PBEsol run on NbVN₂ (Pmm2), +1.5% uniaxial strain parallel to [010] finished: volume = 10 Å³/atom
HSE06 run on PbSrPBr (R3m) finished: volume = 32 Å³/atom
PET-MAD-S 1.6 (machine-learned potential) run on Ta₄V₃ (P6/mmm) finished: volume = 16 Å³/atom
PET-MAD-S 1.6 (machine-learned potential) run on BaPAs (P2₁/m) finished: volume = 28 Å³/atom
r2SCAN run on ThZrTiO₆ (Cm) finished: volume = 14 Å³/atom
MACE-MPA-0 (machine-learned potential) run on WC-type MoC, +1% uniaxial strain parallel to [11̄00] finished: volume = 10 Å³/atom
r²SCAN+D3(BJ) run on C6H2B2Cl2Se4 (P-1) finished: volume = 19 Å³/atom
GFN1-xTB (tight binding) run on ordered Ga₀.₅Al₃.₅NAs₃ (Pm) finished: volume = 19 Å³/atom
PBEsol run on Cu₂SnTe₃ (Imm2), under biaxial strain of +1.5% in the (010) plane finished: volume = 28 Å³/atom
r2SCAN run on Zr3Fe2Cu (Cmmm) finished: volume = 16 Å³/atom
r2SCAN run on LiNbRhIn (F-43m) finished: volume = 16 Å³/atom
PBEsol run on Al finished: volume = 16 Å³/atom [experimental value: volume = 16.60 Å³/atom (diffraction)]
r2SCAN run on AuIn₃As₂S₂ (P4̄m2) finished: volume = 26 Å³/atom
PET-OMat-S (machine-learned potential) run on Ba3MnSb2O6 (P-3m1), at 9 GPa finished: volume = 16 Å³/atom
CHGNet 0.3.0 (machine-learned potential) run on ordered Ge₁.₅Si₁.₅C (Pmm2), -1.2% uniaxial strain parallel to [001] (remark: doubtful: it relaxed to a cell whose proportions differ from the given one's by over 8%) finished: volume = 16 Å³/atom
r2SCAN run on FeZn₂InN (P4/mmm) (remark: not the ground state; doubtful: the cell isn't fully relaxed) finished: volume = 14 Å³/atom
r2SCAN run on Sr2Ca2Bi2Se (I4/mmm), at 1 GPa finished: volume = 35 Å³/atom
MACE-MPA-0 (machine-learned potential) run on ordered Cu₂Si₀.₅Ge₀.₅Te₃ (Cm), under biaxial strain of -2.4% in the (100) plane finished: volume = 27 Å³/atom
HSE03 run on LaCoIn₆ (P4/mmm) finished: volume = 24 Å³/atom
PBEsol run on ordered In₀.₈Ga₀.₂P₀.₄Sb₀.₆ (C2) finished: volume = 23 Å³/atom
PET-OMat-S+D3(BJ) (machine-learned potential) run on SnZrVS₆ (P3m1) finished: volume = 20 Å³/atom
PBEsol run on Pt4Ni5 (I4/mmm), +1.6% biaxial strain in the (001) plane finished: volume = 13 Å³/atom
r2SCAN run on ordered Cd₀.₈Zn₀.₂Se (I4̄) finished: volume = 28 Å³/atom
LDA run on NaSb₃O₄Br₂ (Amm2) finished: volume = 17 Å³/atom